Computed values

Crystal	Symmetry	Case	Method	Remark	Result	lab value
Mg$_{3}$VRh$_{4}$(110) surface	#123	10.8 Å film	LDA	-	vacuum work function 4.33 eV	-
Hf$_{2}$Ir	#227	-	r2SCAN+SOC	doubtful: it includes the strain energy of another functional's geometry	formation enthalpy -0.78 eV atom⁻¹	-
thortveitite (Sc2Si2O7)	C2/m	In substituting for Si, 1 in 8	PBEsol	-	computed largest E$_{g}$ near the Fermi energy 4.488 eV; computed energy separation between the highest filled and lowest empty states 0.000 eV	-
Ti3AuH3	Pm-3n	W substituting for Ti, 1 in 12	PET-OMAD-S (machine-learned potential)	-	substitution energy 1.52 eV	-
rocksalt tantalum carbide	#225	substitutional silicon on the carbon site, 1 in 27	optPBE-vdW	-	mean density of states in a window of roughly ±0.4 eV centred on E$_{F}$ 0.329 states/eV per atom	-
AlAsSe$_{3}$	#12	neutral selenium vacancy (next to 2 As), 30-atom cell	TASK	doubtful: the cell, or its vacuum, may be too small for this result	computed largest E$_{g}$ near the Fermi energy 0.744 eV; computed energy separation between the highest filled and lowest empty states 0.121 eV	-
AgHg$_{2}$InS$_{4}$(010) surface	#8	4.1 Å film	LDA	-	VBM depth below vacuum 6.02 eV	-
CoAl$_{6}$Si$_{2}$	#189	-	PBEsol	-	formation enthalpy -0.19 eV atom⁻¹	-
Y$_{4}$CN	#74	-	TM	-	mean density of states in a window of roughly ±0.4 eV centred on E$_{F}$ 0.816 states/eV per atom	-
La$_{4}$PdPSeS	#10	-	r2SCAN	-	calculated density 6.046 g/cc; mean nearest-neighbour distance 2.984 Å; unit-cell edge length a 7.403 Å; lattice parameter b 4.238 Å; c-axis length 7.425 Å; conventional unit-cell parameter β 108.6 °	-
Cs$_{2}$TiF$_{4}$Cl$_{2}$	#12	-	LDA	doubtful: it includes the strain energy of another functional's geometry	formation enthalpy -2.99 eV atom⁻¹	-
AgCd$_{2}$AlSe$_{4}$	#121	neutral aluminum vacancy, 32-atom cell, from the pure elements	r2SCAN	-	energy of formation 5.28 eV	-
zinc silicate (Zn$_{2}$SiO$_{4}$)	#148	-	WC	-	directionally averaged hole effective mass (harmonic mean) 2.938 m₀	-
B1 gallium nitride	-	substitutional platinum on the gallium site, 1 in 27	PET-OMat-S (machine-learned potential)	-	substitution energy 2.53 eV	-
AgHg2AlS4	I-42m	-	SCAN	-	computed largest E$_{g}$ near the Fermi energy 0.763 eV; computed energy separation between the highest filled and lowest empty states 0.763 eV	-
Cd2SnSi2O8	C2/m	neutral Sn interstitial, 26-atom cell, from the pure elements	SevenNet-l3i5 (machine-learned potential)	-	energy of formation -0.05 eV	-
Ag$_{2}$SiSTe$_{2}$	#36	-	PET-OMAD-S (machine-learned potential)	-	formation enthalpy -0.10 eV atom⁻¹	-
MgCu$_{2}$V$_{2}$O$_{8}$	#12	-	PBEsol+DMFT	not the ground state	maximum PM-phase persistent d-shell moment 0.779 μB; largest instantaneous d-shell magnetic moment 1.439 μB	-
UAsS	P4/nmm	-	PBEsol	-	total magnetic moment per atom 0.73 Bohr magnetons per atom	saturation moment per atom 0.39 μB (4.2 K, spontaneous moment from easy-axis magnetisation)
Co$_{5}$Ni$_{7}$B$_{4}$	#1	-	HSE06	-	total magnetic moment per atom 0.81 Bohr magnetons per atom	-
La5FeAg2	Pbam	(010) surface, 18.3 Å film	PBEsol	-	mean nearest-neighbour distance 2.789 Å; separation of the film's two opposite outermost atomic planes 16.63 Å; minimum interatomic distance 2.369 Å	-
ordered Hf$_{0.5}$Ti$_{0.5}$NbO$_{4}$	#6	substitutional fluorine on the oxygen site (site 4 of 8), 1 in 16	r2SCAN	doubtful	substitution energy 0.77 eV	-
MgSnC$_{2}$O$_{6}$	#148	substitutional gallium on the carbon site, 1 in 14	r2SCAN	-	unit-cell edge length a 4.909 Å; c-axis length 16.58 Å; average distance from the dopant site to its 3 nearest neighbors 1.885 Å; volume change per atom 1.155 %	-
CeN	Fm-3m	(110) surface, 3.5 Å film	PET-OMat-S (machine-learned potential)	-	surface energy γ 0.92 J m-2	-